Simulation summary

Within DFT-LDA, ScN (P63mc) (on the lattice of InN) is found to have a min. optical phonon freq. at Γ (imag. as negative) of 172.2 cm-1.

monoclinic Na3LiCr2O6 (C2/m) was studied in r2SCAN meta-GGA, where its magnetic moment equals 0.33 μB per atom.

Within DFT (PBE), In2Ga5P7 (R3m) (-1.5% biaxial strain in the (0001) plane) is found to have a volume per atom of 21.9 Å^3/atom.

trigonal W2Ta2S5Se3 (P3m1) was studied in vdW-DF-cx (remark: doubtful: it includes the strain energy of another functional's geometry), where its heat of formation equals -0.95 eV per atom.

ZrTiS4 (R-3m) was studied in r2SCAN+rVV10, where its near-Fermi-level density of states (DOS, window half-width ≈ 0.2 eV) equals 0.370 states/eV per atom.

tetragonal LaSi2TaO8 (I-4m2) was studied in DFT (PBE), where its calculated lowest direct bandgap equals 3.104 eV.

Fe3AlB (Pm-3m) (on the lattice of Fe3AlC) was studied in DFT (PBE), where its near-Fermi-level density of states (DOS, window half-width ≈ 0.2 eV) equals 0.732 states/eV per atom, its spin polarization near the Fermi level equals -46.70 % and its largest atomic spin magnetic moment equals 1.401 μB.

Within PBE+U, tetragonal KBa2V2O7 (I4mm) is found to have a volume per atom of 14.1 Å^3/atom.

trigonal CoCuAl2 (P3m1) was studied in MACE-MPA-0 (machine-learned potential), where its min. optical phonon freq. at Γ (imag. as negative) equals 32.74 cm-1.

Within DFT (PBEsol), perovskite-type Sc3BIn is found to have a min. optical phonon freq. at Γ (imag. as negative) of 116.2 cm-1.

ZrSn3S4Se4 (P3m1) (+2.4% biaxial strain in the (0001) plane, other dimensions held) was studied in DFT-LDA, where its calculated lowest direct bandgap equals 0.520 eV.

Within DFT (PBEsol), tetragonal Sr2SnTiO6 (I4/m) (-1% biaxial strain parallel to (100)) is found to have a min. optical phonon freq. at Γ (imag. as negative) of -67.43 cm-1, a mean clamped-ion dielectric constant of 4.962 and a static refractive index n(0) averaged over directions of 2.227.

L12 MnPt3 (Pm-3m) (at 1.5 GPa) was studied in r2SCAN meta-GGA, where its min. optical phonon freq. at Γ (imag. as negative) equals 120.8 cm-1.

Within DFT (PBEsol), orthorhombic TiTaSi4 (Amm2) (+0.5% [010] uniaxial strain) is found to have a longest Ta–neighbour distance in the first coordination sphere of 2.923 Å and a mean transverse strain ε_trans of -0.165 %.

cubic K2AgAlCl6 (Fm-3m) was studied in DFT (PBEsol), where its effective mass of electrons equals 0.31 mₑ.

L12 lanthanum tristannide was studied in PBE+D3 (remark: doubtful), where its near-Fermi-level density of states (DOS, window half-width ≈ 0.2 eV) equals 0.560 states/eV per atom and its average electron speed at the Fermi level equals 6.529 10⁵ m/s.

Pt (Fm-3m) was studied in GFN1-xTB (tight binding), where its volume per atom equals 17.3 Å^3/atom. As measured, it has a volume of 15.09 Å³/atom (diffraction).

cubic ruthenium ditelluride (+2% biaxial strain parallel to (001)) was studied in DFT (PBE), where its ρ_calc equals 8.480 g cm⁻³, its mean nearest-neighbour distance equals 2.682 Å, its shortest Ru–X distance (X in the first shell) equals 2.682 Å, its longest Ru–neighbour distance in the first coordination sphere equals 2.720 Å and its strain along the (001) plane normal equals -0.718 %. When unstrained RuTe2 (pyrite, Pa-3) is measured, the density is 9.066 g/cm³.

Within DFT (PBEsol), monoclinic GeSi2N4 (Pm) (-0.5% biaxial strain parallel to (100)) is found to have a unit-cell parameter a of 7.779 Å, a lattice parameter b of 2.962 Å, a cell parameter along the c axis of 7.755 Å, a ρ_calc of 3.942 g cm⁻³, a mean nearest-neighbour distance of 1.752 Å and a shortest Si–X distance (X in the first shell) of 1.727 Å.

rhombohedral Cd2AsBr (R3m) was studied in DFT-LDA, where its min. optical phonon freq. at Γ (imag. as negative) equals 28.75 cm-1.

Within optB88-vdW, trigonal TiMoS3Se (P3m1) is found to have a heat of formation of -1.13 eV per atom.

Within DFT (PBEsol), trigonal In2Al4PAs5 (P3m1) (shear strain of +3.6% between the [1-100] and [11-20] directions) is found to have a mean nearest-neighbour distance of 2.646 Å, a shortest Al–X distance (X in the first shell) of 2.557 Å and a longest Al–neighbour distance in the first coordination sphere of 3.241 Å.

LiBS2 (R3m) (at 6 GPa) was studied in DFT (PBE), where its effective mass of electrons equals 0.45 mₑ.

monoclinic In3GaP2As2 (Cm) was studied in DFT (PBE), where its volume per atom equals 26.5 Å^3/atom.

Sc3Zn2InO8 (Cm) (+1.5% biaxial strain in the (010) plane, other dimensions held) was studied in DFT (PBE), where its effective mass of electrons equals 0.32 mₑ.

Within DFT (PBE), monoclinic Fe3NiSb3As5 (Pm) is found to have a magnetic moment of 0.08 μB per atom.

Within DFT-LDA, LaLuO3 (P3m1) (on the lattice of LaScO3) is found to have a calculated VBM–CBM gap of 3.99 eV. As measured, unstrained LaLuO3 (perovskite, Pnma) has an optical gap of 5.6 eV.

rhombohedral TiCu (R-3m) was studied in EAM (force field) (remark: doubtful: it relaxed to a cell whose proportions differ from the given one's by over 8%), where its elastic constant C44 equals 32.54 GPa, its Poisson's ratio νH in the Hill approximation equals 0.355, its longitudinal sound velocity vl (polycrystalline) equals 4.578 km s⁻¹, its polycrystalline transverse sound velocity equals 2.171 km s⁻¹ and its Debye temperature from elastic constants equals 294.7 K. Experimentally, Cu0.5Ti0.5 (alloy, amorphous) has a Debye temperature of 326 K (calorimetric, melt-spun ribbon, from low-temperature T^3 term, pulse calorimetry). Experimentally, TiCu (amorphous) has a Poisson's ratio of 0.36 (293 K).

Within HSE06@PBE, GaAl2N2P (P21) is found to have a calculated VBM–CBM gap of 3.60 eV.

tetragonal Ba2RuTaO6 (P4/mmm) (+3.6% biaxial strain parallel to (001)) was studied in DFT (PBE), where its magnetic moment equals 0.13 μB per atom.

orthorhombic CeZr3O8 (Amm2) was studied in rev-vdW-DF2, where its volume per atom equals 11.8 Å^3/atom.

TlNbO4 (Cmmm) was studied in DFT (PBEsol), where its volume per atom equals 13.2 Å^3/atom.